First-principles data

DFT-PBEsol gives CNZr₂ (R3̄m) (-1.5% uniaxial strain along [11-20]) a volume per atom of 12.2 A^3/atom. PBE+U gives infinite-layer FeO₂Sr (spins ferromagnetic) a volume per atom of 14.4 A^3/atom. Experiment gives FeO2Sr (P4/mmm) a volume of 13.84 Å³/atom (diffraction). Stillinger-Weber (force field) predicts that Cd₆SSe₂Te₃ (Cm) has a volume per atom of 30.2 A^3/atom. revPBE+D3(BJ) predicts that Na₂O (Pn3̄m) has a volume per atom of 21.0 A^3/atom. As measured, Na2O (Fm-3m) has a volume of 14.25 Å³/atom (diffraction). MACE-MPA-0 (machine-learned potential) gives Ti3PtSi4 (Pm) a volume per atom of 14.6 A^3/atom. DFT-r2SCAN predicts that alpha-Mg₂O₄Si (+1.6% uniaxial strain along [100]) has a volume per atom of 10.4 A^3/atom. In the lab, unstrained Mg2O4Si (Pnma) shows a volume of 10.33 Å³/atom (298 K, diffraction). PBE+D3(BJ) predicts that 1T'-TaTe2 (C2/m) (-1.5% uniaxial strain along [100]) has a volume per atom of 25.0 A^3/atom. As measured, unstrained TaTe2 (C2/m) has a volume of 26.32 Å³/atom (diffraction). Stillinger-Weber (force field) predicts that wurtzite HgS (-1.2% uniaxial strain along [11-20]) has a volume per atom of 25.0 A^3/atom. As measured, unstrained HgS (F-43m) has a volume of 25.05 Å³/atom (diffraction). DFT-PBEsol predicts that Al₂InN₄Sc (P4/mmm) has a volume per atom of 10.3 A^3/atom. DFT-r2SCAN gives BrFRb₂ (P4/mbm) (+1% uniaxial strain along [100]) a volume per atom of 30.7 A^3/atom. PET-OMAD-S (machine-learned potential) gives Ge2Si (I4/mmm) a volume per atom of 17.1 A^3/atom. DFT-PBEsol gives NbSi2CGe2 (P3m1) a volume per atom of 15.4 A^3/atom.